According to CHGNet 0.3.0 (machine-learned potential), Fe5NiGa2 intermetallic (#139) (-3% biaxial strain in the (100) plane, other dimensions held) (remark: without LO-TO splitting) has a highest-frequency Γ mode without LO–TO splitting of 247 cm^-1.
According to r2SCAN+rVV10, NbHgI4 (C2/m) has an electronic DOS in a window of about ±0.2 eV centered on the Fermi energy of 0.442 states/eV per atom.
According to r²SCAN, CsTaOCl4 (C2) (remark: doubtful) has a conduction-band effective mass of 2.04 mₑ.
According to HSE, trigonal silver fulminate (AgNCO) (R-3) (at 4 GPa) has a calculated energy gap of 4.37 eV.
According to GGA-PBEsol, FeCo2Pb intermetallic (#225) has a volume per atom of 13.6 Å³ per atom.
According to GGA-PBEsol, cadmium diphosphide (CdP2) (#33) (+1.2% biaxial strain in the (001) plane) has a volume per atom of 23.1 Å³ per atom. In the lab, unstrained CdP2 (Pna21) shows a volume of 23.07 Å³/atom (diffraction).
According to r²SCAN, Mg2AuGaSe4 (magnesium gold gallium selenide) (#121) (remark: without LO-TO splitting) has a highest-frequency Γ mode without LO–TO splitting of 284 cm^-1.
According to HSE06+D3, As2SSe2 (R-3m) has a volume per atom of 21.9 Å³ per atom.
According to r2SCAN+SOC, ZrNb2Si2 (zirconium niobium silicide) (#127) has an enthalpy of formation of -0.79 eV atom⁻¹.
At the MS1 level, KClF2 (#166) (remark: doubtful) shows a direction-averaged hole mass mh (harmonic mean) of 3.752 mₑ.
At the LC-ωPBE level, BeZnSe2 (beryllium zinc selenide) (#160) (+2% uniaxial strain along [0001]) shows a calculated minimum direct energy gap of 7.996 eV.
At the r2SCAN+D3(BJ)-ATM level, Ba4Zn2SbAsBi2 (#8) shows a volume per atom of 36.4 Å³ per atom.
At the AM05 level, NaAlSnTe2Se2 (#5) shows an enthalpy of formation of -0.55 eV atom⁻¹.
According to BEEF-vdW, SnGe3Te4 (#156) has a volume per atom of 35.6 Å³ per atom.
At the GGA-PBEsol level, ScZrN2 (P4/mmm) (-1% uniaxial strain along [110]) shows a volume per atom of 11.4 Å³ per atom.
At the r²SCAN level, VMnAl2 intermetallic (#216) (-3% uniaxial strain along [110]) shows a strain energy of 6.736 meV per atom and a stress along the uniaxial loading direction (positive for tension) of -5.519 GPa.